DFT results

Compound	Space group	System	Theory	Remark	Result	observed
ordered RuGe0.5Si0.5	No. 4	-	DFT (r2SCAN)	-	atomic volume 13.7 Å³/atom	-
Fe3MnNi12	No. 123	-	HISS	-	atomic volume 11.3 Å³/atom	-
AlO4W	No. 8	-	SCAN	doubtful: it includes the strain energy of another functional's geometry	E_form -2.59 eV atom⁻¹	-
InSe4Zr2	No. 10	-	MACE-MPA-0 (machine-learned potential)	-	lowest optical phonon frequency at Γ (imaginary shown as negative) 31.23 cm⁻¹	-
AgC2Na	No. 131	-	hybrid DFT (HSE06)	-	calculated bandgap energy 2.54 eV	-
O2Ti	No. 194	under 8 GPa	DFT (PBEsol)	-	static k value 6.0	O2Ti (rutile, P42/mnm) at ambient pressure: static permittivity 173 (single crystal, along the principal crystal axis)
NiIr2Cu3	Pmmm	-	DFT (r2SCAN)	-	atomic volume 12.4 Å³/atom	-
F8Mg2NiSr	No. 10	120° spin-spiral state	rVV10+U	-	net magnetization 0.00 μB/atom	-
In5AlSb6	Pm	-	hybrid DFT (HSE06)	-	calculated bandgap energy 0.57 eV	-
Be4NaP3	No. 166	-	hybrid DFT (HSE06)	-	calculated direct band gap 2.817 eV	-
Cu2In3Y3	No. 189	-	hybrid DFT (HSE06)	without LO-TO splitting	maximum zone-center phonon frequency (no LO-TO splitting) 164 cm⁻¹	-
Au3Ir	No. 221	-	DFT (r2SCAN)	-	elastic stiffness c44 34.64 GPa; Poisson's ratio (Hill) 0.459	-
AlNbPd2	No. 194	-	PET-OMAD-S (machine-learned potential)	-	lowest optical phonon frequency at Γ (imaginary shown as negative) 77.35 cm⁻¹	-
CuPt12Re3	No. 123	-	r2SCAN+SOC	-	D(E) averaged from about 0.4 eV below to about 0.4 eV above E_F 1.045 states/eV per atom	-
CuGa2PtSr	No. 129	+0.5% (001) biaxial strain	DFT (PBEsol)	doubtful	D(E) averaged from about 0.2 eV below to about 0.2 eV above E_F 0.507 states/eV per atom	-
Ni9AuSi2	P4/mmm	-	DFT (PBEsol)	-	net magnetization 0.10 μB/atom	-
CdSb2	P-3m1	-	DFT (PBEsol)	-	lowest optical phonon frequency at Γ (imaginary shown as negative) 95.24 cm⁻¹	-
ordered BaMg2Si1.5Ge0.5O7	No. 6	-	DFT (r2SCAN)	-	conduction-band effective mass 0.45 m_0	-
ReS2SeSnTe	No. 8	+3% (010) biaxial strain	HISS	-	D(E) averaged from about 0.4 eV below to about 0.4 eV above E_F 0.261 states/eV per atom	-
Rb3CoH6	Fm-3m	-	MACE-MPA-0 (machine-learned potential)	-	Voigt–Reuss–Hill shear modulus 12.64 GPa; aggregate Young's modulus Y (VRH) 32.51 GPa; elastic stiffness c11 43.39 GPa; elastic stiffness c12 16.26 GPa; elastic stiffness c44 12.06 GPa; Poisson's ratio (Hill) 0.286	-
D03-ordered AlFe3	-	-	hybrid DFT (HSE06)	-	net magnetization 2.04 μB/atom	saturation moment per atom 1.3 μB
TaTi	No. 59	-	DFT (r2SCAN)	-	θ_D from elastic constants 263.7 K	-
AgCu2GaS4	No. 31	-	DFT (r2SCAN)	-	atomic volume 19.2 Å³/atom	-
ZrTaC2	P-3m1	-	r2SCAN+SOC	-	E_form -0.90 eV atom⁻¹	-
Ca3Cd2Cu2P4	No. 164	-	DFT (PBEsol)	without LO-TO splitting	maximum zone-center phonon frequency (no LO-TO splitting) 284 cm⁻¹	-
CuGaO2	Pna21	-	GLLB-SC	-	calculated direct band gap 0.742 eV	band gap 1.47 eV (powder, diffuse reflectance absorption edge)
BiOPSr4	No. 107	-	PBE0	-	calculated direct band gap 2.431 eV	-
Bi2MnO6	No. 162	in the unit cell of MgBi2O6	PBEsol+U	-	D(E) averaged from about 0.2 eV below to about 0.2 eV above E_F 0.377 states/eV per atom; near-E_F spin polarization -11.12 %; highest spin moment of any atom 3.437 Bohr magnetons	-
Al2In4N3As3	Amm2	-	DFT-LDA	-	D(E) averaged from about 0.4 eV below to about 0.4 eV above E_F 0.162 states/eV per atom	-
GaNi2O6Sb	No. 146	-	SCAN+rVV10	doubtful	directional harmonic mean hole mass ⟨1/m_h*⟩⁻¹ 4.085 m_0	-
CHf4O	No. 65	-	SevenNet-0 (machine-learned potential)	without LO-TO splitting	maximum zone-center phonon frequency (no LO-TO splitting) 497 cm⁻¹	-
Hf4NbS8Te2	No. 156	uniaxial [11-20] strain of +2%	DFT-LDA	-	calculated bandgap energy 0.00 eV	-